First-principles data

We ran HSE on cubic Mg₂HgPb (Fm-3m) and found that its E_f is -0.17 eV atom⁻¹.
We ran rVV10 on triclinic Al₂SeSI₂ (P-1) (remark: doubtful: it relaxed to a cell whose proportions differ from the given one's by over 8%) and found that its E_f is -1.02 eV atom⁻¹.
We ran r²SCAN on monoclinic ZrTiW₄Mo₆ (C2/m) and found that its E_f is -0.04 eV atom⁻¹.
When SrLaAuSTe2 (Cmcm) is calculated with MS2 (remark: doubtful: it includes the strain energy of another functional's geometry), the E_f is -1.43 eV atom⁻¹.
We ran mBEEF on tetragonal ZrSi₃C₄ (P-4m2) and found that its E_f is -0.16 eV atom⁻¹.
When ZnV2Te4 (C2/m) is calculated with r2SCAN+rVV10 (remark: doubtful: it includes the strain energy of another functional's geometry), the E_f is -0.47 eV atom⁻¹.
When tetragonal ZrTaC₂ (P4mm) is calculated with LDA (remark: doubtful: it includes the strain energy of another functional's geometry), the E_f is -0.82 eV atom⁻¹.
When tetragonal Ba₂ZnCu (P4/mmm) is calculated with MS1, the E_f is 0.01 eV atom⁻¹.
We ran HSE on hexagonal YPdP (P6₃/mmc) and found that its E_f is -1.49 eV atom⁻¹.
We ran BEEF-vdW on triclinic K₄NiSb₂S₈ (P-1) and found that its E_f is -0.78 eV atom⁻¹.
We ran r²SCAN on orthorhombic InGa₂Zn (Pmmm) and found that its E_f is 0.09 eV atom⁻¹.
When tetragonal LaSn₂Sb (P4/mmm) is calculated with rev-vdW-DF2, the E_f is -0.65 eV atom⁻¹.
When monoclinic GaSeBr (P2₁/m) is calculated with SevenNet-0+D3(BJ) (machine-learned potential) (remark: doubtful: it relaxed to a cell whose proportions differ from the given one's by over 8%), the E_f is -0.82 eV atom⁻¹.
We ran r²SCAN on cubic Lu₄C₃ (I-43d) and found that its E_f is -0.56 eV atom⁻¹.
We ran GGA-PBEsol on Ca2RuRhGe2 (P-4m2) and found that its E_f is -0.68 eV atom⁻¹.
When triclinic NaSnAlF₆ (P1) is calculated with PET-MAD-S 1.6+D3(BJ) (machine-learned potential) (remark: doubtful: it relaxed to a cell whose proportions differ from the given one's by over 8%), the E_f is -3.19 eV atom⁻¹.
We ran SevenNet-0 (machine-learned potential) on rhombohedral Ga₃AlAs₂Sb₂ (R3m) and found that its E_f is -0.24 eV atom⁻¹.
We ran HSE on hexagonal Ta₅Zn (P-62m) and found that its E_f is 0.23 eV atom⁻¹.
We ran GGA-PBEsol on CaTiN2 (I-42d) and found that its E_f is -1.43 eV atom⁻¹.
When tetragonal AuPN₂ (I-42d) is calculated with BLYP, the E_f is 0.27 eV atom⁻¹.
When InGaAlAs3 (Cc) is calculated with LDA (remark: doubtful: it includes the strain energy of another functional's geometry), the E_f is -0.32 eV atom⁻¹.
We ran LDA on orthorhombic La₃Y₃Zn₃Al₂Ga (Imm2) (remark: doubtful: it includes the strain energy of another functional's geometry) and found that its E_f is -0.35 eV atom⁻¹.
When In4AlP4As (Imm2) is calculated with HSE, the E_f is -0.40 eV atom⁻¹.
When orthorhombic ZrCu₂ (Cmcm) is calculated with LDA (remark: doubtful: it includes the strain energy of another functional's geometry), the E_f is -0.02 eV atom⁻¹.
When tetragonal ZrTaRu₂ (P4/mmm) is calculated with PET-OMat-S (machine-learned potential), the E_f is -0.47 eV atom⁻¹.
When trigonal HgCu₂S₂Te (P3m1) is calculated with r²SCAN, the E_f is -0.14 eV atom⁻¹.
We ran r2SCAN+D3(BJ)-ATM on trigonal Zn₃SSe₂ (P3m1) and found that its E_f is -0.89 eV atom⁻¹.
When BaSrBi2O2Te3 (Cm) is calculated with r²SCAN, the E_f is -1.54 eV atom⁻¹.
When orthorhombic CoAg₅ (Cmmm) is calculated with vdW-DF2 (remark: not the ground state), the E_f is 0.20 eV atom⁻¹.
We ran MACE-MPA-0 (machine-learned potential) on cubic Al₃Co₄Si₄ (I-43m) and found that its E_f is -0.15 eV atom⁻¹.
When cubic Laves phase NbCr₂ is calculated with OFR2, the E_f is 0.00 eV atom⁻¹. As measured, it has a formation enthalpy of -8.701 kJ/mol (drop solution calorimetry).
We ran r²SCAN on orthorhombic SrSn₄SeS₄ (Imm2) and found that its E_f is -0.81 eV atom⁻¹.